Computed values

| crystal | space group | case | theory | remark | result | measured |
|---|---|---|---|---|---|---|
| D022 NbAl3 | I4/mmm | - | DFT-r2SCAN | doubtful | product of resistivity and electron mean free path along the c direction 71.45 10⁻¹⁶ Ω m² | - |
| B2 cobalt monoaluminide | Pm-3m | - | DFT-PBE | - | N(E) within ~0.2 eV of E$_{F}$ 0.398 states/eV per atom; average electron speed at the Fermi level 2.922 10⁵ m/s; Drude plasma energy ħω_p averaged over directions 4.002 eV; direction-averaged ρλ 17.21 10⁻¹⁶ Ω m² | - |
| MgZnSe$_{2}$ | P3m1 | (0001)-plane biaxial strain: -1% | DFT-PBEsol | - | cell volume per atom 24 A^3/atom | - |
| GaBP2 | P-4m2 | - | DFT-PBEsol | - | G$_{Hill}$ 84.03 GPa; Young's modulus (Voigt–Reuss–Hill average) 203.4 GPa; Γ-point frequency of the computational cell's topmost phonon branch 675.0 cm⁻¹; ν$_{H}$ 0.211; longitudinal acoustic velocity (polycrystalline average) 7.742 km/s; v$_{t}$ (polycrystal) 4.688 km/s | - |
| hexagonal trisodium phosphide | - | (0001)-plane biaxial strain: -2% | DFT-r2SCAN | - | cell volume per atom 22 A^3/atom | unstrained Na3P (P63/mmc): volume = 23.32 Å³/atom (165 K, diffraction) |
| YSc$_{2}$InN$_{4}$ | Cmmm | - | DFT-PBEsol | - | electron band mass 0.28 m_e | - |
| SrAlGeH | P3m1 | (0001)-plane biaxial strain: +1% | DFT-PBE | - | cell volume per atom 20 A^3/atom | - |
| hexagonal diamond Si | P63/mmc | +1% biaxial strain in the (0001) plane | PW91 | - | cell volume per atom 21 A^3/atom | unstrained Si (Fd-3m): volume = 20.02 Å³/atom (298 K, diffraction) |
| potassium tantalum oxide | Pm-3m | (001)-plane biaxial strain: -2.4% | HSE06@PBE | - | calculated min. direct gap 4.592 eV | unstrained KTaO3 (Pm-3m): smallest direct gap = 4.35 eV (single crystal, spectroscopic ellipsometry) |
| 2H-SiC | P63mc | at 6 GPa | DFT-PBEsol | without LO-TO splitting | ω$_{max}$(Γ) 851 cm⁻¹ | SiC (3-layer polytype, F-43m) at ambient pressure: highest zone-centre phonon = 795 cm⁻¹ (Raman) |
| rutile ZnF2 | P42/mnm | at 16 GPa | PET-MAD-S 1.6 (machine-learned potential) | - | cell volume per atom 10 A^3/atom | ZnF2 (P42/mnm) at ambient pressure: volume = 11.55 Å³/atom (diffraction) |
| TiOS | P2$_{1}$3 | - | DFT-PBEsol | - | m$_{h}$* (harmonic average over directions) 0.639 m_e; G$_{Hill}$ 61.40 GPa; Young's modulus (Voigt–Reuss–Hill average) 162.6 GPa; single-crystal elastic constant C11 242.8 GPa; single-crystal elastic constant C12 109.7 GPa | - |
| Cs2PtC2 | P-3m1 | - | HSE06@PBE | - | calculated min. direct gap 2.073 eV | - |
| Ba2LaIrO6 | R-3 | - | DFT-PBEsol | - | N(E) within ~0.2 eV of E$_{F}$ 0.383 states/eV per atom; DOS spin polarization near E$_{F}$ -77.59 % | - |
| Hg$_{4}$TeS$_{3}$ | P-43m | - | DFT (LDA) | - | cell volume per atom 27 A^3/atom | - |
| zinc-blende beryllium telluride | - | uniaxial strain ε = -0.5% along [111] | DFT-PBEsol | - | cell volume per atom 22 A^3/atom | - |